First-principles data

SCAN+rVV10 run on K2NiF4-type strontium orthotitanate, biaxially strained by +1.5% in the (110) plane finished: mean atomic volume = 13.8 A^3/atom [lab value: unstrained Sr2TiO4 (I4/mmm): volume = 13.58 Å³/atom (diffraction)]
LDA run on TlHg2AgTe4 (I-42m) finished: E_form = -0.10 eV atom⁻¹
vdW-DF-cx run on Sc3Sb2Se (Immm), ε = -3.6% along [100], all other strain components zero finished: calculated E_gap = 0.00 eV
PBEsol run on Li2KP (R-3m) finished: E_form = -0.54 eV atom⁻¹
PBEsol run on BaSrAg2PAs (Imm2) finished: S-wave velocity of the polycrystalline material = 2.367 km/s, elastic-constant Debye temperature T_D = 268.8 K
HSE06 run on In3AuP2Se2 (P-4m2) finished: calculated E_gap = 0.26 eV
WC run on Y2Ag2Te3Se (Cm) finished: calculated E_gap = 0.62 eV
PBEsol run on Al4TiIr2 (R-3m) finished: E_form = -0.79 eV atom⁻¹
r²SCAN run on WZn2MgN4 (I-42m) finished: CBM effective mass = 0.65 m_0
LDA run on ZnKP (P6_3/mmc), at the lattice parameters of RbZnP (remark: without LO-TO splitting) finished: highest optical phonon frequency at Γ = 330 cm⁻¹
r²SCAN run on HgCu2GeSSe3 (Cm) (remark: without LO-TO splitting) finished: highest optical phonon frequency at Γ = 336 cm⁻¹
PET-OMAD-S+D3(BJ) (machine-learned potential) run on AlGa2NP2 (P3m1) finished: mean atomic volume = 16.6 A^3/atom
PET-OMat-S (machine-learned potential) run on SnGe4Si7 (P3m1) finished: minimum optical phonon frequency ω_min at the Γ point (imaginary modes negative) = 38.61 cm⁻¹
r²SCAN run on CsC2O2 (C2/m) finished: calculated E_gap = 3.06 eV
r²SCAN run on SnTiLi4N4 (C2/m) finished: relative permittivity ε_r (electronic contribution, averaged over directions) = 7.440, long-wavelength refractive index n_∞ averaged over polarisation directions = 2.728
r²SCAN+rVV10 run on HfNbVN3 (P312) finished: E_form = -1.35 eV atom⁻¹
SevenNet-0 (machine-learned potential) run on Al2Ga3TlSb6 (P3m1) finished: incompressibility = 42 GPa
LDA run on HfSeH2 (R3m) finished: E_form = -0.94 eV atom⁻¹
HSE06 run on GaAl3N4 (P3m1), at 10 GPa finished: calculated E_gap = 5.09 eV [lab value: Al0.75Ga0.25N (alloy, wurtzite, P63mc): band gap = 5.25 eV (film, 300 K, deep-UV photoluminescence)]
PET-OMAD-S+D3(BJ) (machine-learned potential) run on BiSbSeTe2 (P2/m), under uniaxial strain of -1.5% in the [010] direction finished: E_strained − E_unstrained = 0.855 meV/atom, σ_uniaxial (tensile > 0) = -0.626 GPa
PBEsol run on A15 PtNb3 finished: Poisson's ratio (Voigt–Reuss–Hill average) = 0.325, polycrystalline longitudinal sound velocity = 5.425 km/s, S-wave velocity of the polycrystalline material = 2.764 km/s, elastic-constant Debye temperature T_D = 359.6 K
r²SCAN run on Zn3Mg3SSe2Te3 (Pm) finished: E_form = -0.97 eV atom⁻¹
HISS run on Ag2CoAl3 (P4/mmm) (remark: without LO-TO splitting) finished: highest optical phonon frequency at Γ = 374 cm⁻¹
vdW-DF-cx run on Sc2LaNi (P4mm) finished: density of states N(E) averaged over approximately E_F ± 0.2 eV = 1.491 states/eV per atom, average Fermi velocity = 2.028 10⁵ m/s